DFT results

formula  space group  system  functional  WF [eV]  lab value
orthorhombic CaRhIn₄  Pmma, No. 51  (100) facet, terminated by In over In and CaRhIn  r2SCAN  4.34  -
TmPt2Si2  I4/mmm  (001) surface, ending in Tm over Si  r2SCAN  2.78  -
HfCuGe  Pnma  (001) surface, ending in Cu over Ge  r2SCAN  4.54  -
Zr3NiPt2ZnAl2  Amm2  (011) surface, ending in Zn over ZrNiAl  r2SCAN  4.25  -
LaFe2AsN  Cmcm  (100) surface, ending in LaFe2AsN over LaFe2AsN  r2SCAN  3.38  -
tetragonal TaSi₂ (tantalum disilicide)  I4/mmm, No. 139  (101) facet, terminated by Si over Ta  r2SCAN  4.90  TaSi2 (P6422): work function = 4.75 eV
Au2ZrAl  Fm-3m  (100) surface, ending in ZrAl over 2 Au  r2SCAN  3.75  -
tetragonal Au₂AgAl  P4/mmm, No. 123  (001) facet, terminated by Au over Al  r2SCAN  4.79  -
cubic La₂₁Fe₈C₁₂Bi₇  Fm-3m, No. 225  (100) facet, terminated by 2 C over 4 La  r2SCAN  2.73  -
monoclinic SnSbSe₃  P2₁/m, No. 11  (10-1) facet, terminated by Se over Sb, Se, Se, Sn and Se  r2SCAN+rVV10  5.36  -
cubic Sr₄MgFe₃O₁₂  Im-3m, No. 229  (211) facet, terminated by O (out of 4 O) over half a plane of Sr₂Fe₂, O, half a plane of O and Sr₂MgFeO₂  r2SCAN  5.07  -
CaLaBi6  P4/mmm  (001) surface, ending in half a plane of CaBi over 2 Bi  r2SCAN+rVV10  3.24  -
white tin (elemental tin)  -  (101) facet, terminated by Sn over Sn  r2SCAN  4.19  Sn (β (white), I41/amd): work function = 4.42 eV (photoelectric)
simple cubic elemental antimony  -  (110) facet, terminated by Sb over Sb  r2SCAN+rVV10  4.47  Sb (R-3m): work function = 4.7 eV
C15 NaAu₂  -  (100) facet, terminated by Na over 2 Au  r2SCAN  3.04  -
VAl10  Fd-3m  (100) surface, ending in half a plane of Al over 2 Al  r2SCAN  4.26  -
orthorhombic Fe₂AlB₂  Cmmm, No. 65  (111) facet, terminated by B over Fe  r2SCAN  4.87  -
tetragonal HfTiCu₂Sn₄  P4mm, No. 99  (101) facet, terminated by half a plane of Sn over CuSn  r2SCAN  4.62  -
orthorhombic SrPtAuAl₅  Imm2, No. 44  (011) facet, terminated by half a plane of Sr over Al and Pt  r2SCAN  2.87  -
Ti5C4N  Immm  (011) surface, ending in half a plane of N over Ti  r2SCAN  4.09  -
tetragonal HfNi₂Si₂  I4/mmm, No. 139  (101) facet, terminated by Ni over Si  r2SCAN  4.93  -
tetragonal SrPd₂As₂  I4/mmm, No. 139  (001) facet, terminated by Sr over As  r2SCAN  2.10  -
cubic ScCo₃C  Pm-3m, No. 221  (111) facet, terminated by C over ScCo₃  r2SCAN  4.44  -
tetragonal LaMnCoSi₂  I-4m2, No. 119  (101) facet, terminated by Mn over Si  r2SCAN  4.17  -
cubic ZrCo₄Zn  F-43m, No. 216  (100) facet, terminated by Zn over 2 Co  r2SCAN  4.51  -
monoclinic Y₂MnCoSi₂C  Cm, No. 8  (100) facet, terminated by half a plane of Y over C, Y and Si  r2SCAN  3.08  -
tetragonal Ca₅Pt₄Au  P4/mmm, No. 123  (001) facet, terminated by Au over Ca  r2SCAN  4.80  -
tetragonal ordered Ge₀.₂₅Si₀.₇₅  P-4m2, No. 115  (100) facet, terminated by 2 Si over GeSi  r2SCAN  5.14  -
tetragonal Ho₃Al₂  P4₂/mnm, No. 136  (101) facet, terminated by Ho over Al  r2SCAN  3.34  -
cubic Nb₃Al₂C  P4₁32, No. 213  (111) facet, terminated by Nb₃C₃ over 3 Nb  r2SCAN  4.05  -
tetragonal YTiGe  I4/mmm, No. 139  (103) facet, terminated by Ti over Ge  r2SCAN  3.68  -
orthorhombic InV₂O₅  Cmcm, No. 63  (001) facet, terminated by O over VO  r2SCAN  5.29  -